orthorhombic Bi2S3 / r2SCAN+rVV10 / C33 68.7 GPa / C44 33.7 GPa / C66 7.2 GPa
A15 V3Si (Pm-3n, #223) / rVV10 / total magnetic moment per atom 0.00 μB/atom
Nb4Ba5O15 (P-3m1, #164) / r2SCAN0 / computed band gap 5.35 eV [expt.: band gap = 3.8 eV]
HgCr2Se4 (Fd-3m) / HSE06+D3 (remark: D3 may have made this false) / computed band gap 0.39 eV [expt.: optical gap = 0.84 eV (spinel, 298 K)]
VNa3B6O13 (P2_12_12_1, #19) / BEEF-vdW (remark: it relaxed far from the starting structure) / formation energy -2.37 eV per atom
Heusler InMnNi2 / MS2 / formation energy -0.12 eV per atom [expt.: formation enthalpy = -97.99 kJ/mol (298 K, direct reaction calorimetry)]
BiAgCs2Cl6 double perovskite / vdW-DF3-opt2 / computed band gap 1.68 eV [expt.: optical gap = 2.5 eV (from a Tauc plot for an indirect gap, at an unstated temperature, by diffuse reflectance, on a single crystal)]
GdN (Fm-3m) / RPBE / mean atomic volume 15.8 Å^3/atom [expt.: volume = 15.62 Å³/atom (diffraction)]
BaMnO3 (P63mc) / r2SCAN0 / computed band gap 5.09 eV
B2 ScAg (Pm-3m) / revPBE+D3 / mean atomic volume 19.0 Å^3/atom [expt.: volume = 19.86 Å³/atom (diffraction)]
Fe5Y3O12 garnet / DFT-HSE06 / bulk modulus B0 164 GPa [expt.: bulk modulus = 161.5 GPa (garnet, single crystal, 296 K, from single-crystal stiffnesses)]
B1 SrSe / PBE+D3 / ω_max(Γ) with LO-TO splitting 201 1/cm / zone-center LO phonon frequency 201 1/cm [expt.: zone-centre LO phonon = 201 cm⁻¹]
Ti5Si3 (P63/mcm) / vdW-DF-cx / Ti spin magnetic moment ms 0.00 Bohr magnetons
MgCaSi (Pnma, #62) / DFT-HSE06 / cell length a 7.468 Å / lattice constant b 4.429 Å / c 8.279 Å [expt.: a = 7.476, b = 4.426, c = 8.301 Å (powder XRD, on the paper's own axes)]
ilmenite NiTiO3 (R-3), on the r2SCAN+U structure / LAK / computed smallest direct band-gap energy Eg,dir 2.72 eV
haydeeite (Cu3MgO6H6Cl2) / optB88-vdW / total magnetic moment per atom 0.17 μB/atom
tellurantimony (Sb2Te3) / r2SCAN+D4 / bulk modulus B0 28 GPa [expt.: bulk modulus = 36.1 GPa (alpha, rhombohedral, powder, equation of state from earlier experiments)]
CrCl2 (Pnnm, #58) / PBE+U / mean atomic volume 26.3 Å^3/atom [expt.: volume = 23.00 Å³/atom (diffraction)]
W2BiEuO9 (Pnma, #62) / revPBE+D3 / cell length a 32.637 Å / lattice constant b 5.693 Å / c 4.002 Å [expt.: a = 32.295, b = 5.652, c = 3.985 Å (293 K, diffraction, on the paper's own axes)]
monoclinic Mo3Al2O12 / DFT (LDA) / static dielectric constant 6.7
Cu3SbSe3 (Pnma) / r2SCAN-L / computed smallest direct band-gap energy Eg,dir 0.83 eV
YFe3 (R-3m) / LAK / total magnetic moment per atom 1.67 μB/atom [expt.: net moment = 1.33 μB/atom (at 2 K, by SQUID magnetometry, on a polycrystal)]
Co2MnGe (Fm-3m) / vdW-DF-cx / cell length a 5.665 Å [expt.: a = 5.76 Å (polycrystal, 295 K, X-ray diffraction)]
anti-NiAs-type CrH / DFT-PBE / total magnetic moment per atom 0.00 μB/atom
delta-CsPbI3 (Pnma) / r2SCAN0 / computed band gap 4.12 eV
Cs2In2Te6O16 (P-1, #2) / PBE0 / computed band gap 5.17 eV
AlCuTe2 (I-42d, #122) / HSEsol / formation energy -0.49 eV per atom
CrCs2O4 (Pnma, #62) / PBE0 / cell length a 8.513 Å / lattice constant b 6.349 Å / c 11.359 Å [expt.: a = 8.363, b = 6.226, c = 11.135 Å (diffraction, on the paper's own axes)]
zinc blende GaN (F-43m, #216) / r2SCAN+D3 / ω_max(Γ) with LO-TO splitting 742 1/cm / zone-center LO phonon frequency 742 1/cm [expt.: zone-centre LO phonon = 741 cm⁻¹ (zincblende, 300 K, Raman scattering)]
half-Heusler BiPdGd / DFT-r2SCAN / C33 138 GPa / C44 40.7 GPa / C66 40.7 GPa
barite (BaSO4), using the r²SCAN-relaxed structure / RPA / energy of cohesion 4.83 eV per atom [expt.: cohesive energy = 2929 kJ/mol (298.15 K, enthalpy of atomisation at 298 K)]
rock salt NaI / DFT-PBEsol / high-frequency dielectric constant ε∞ 3.48 [expt.: electronic permittivity = 3.01 (293 K)]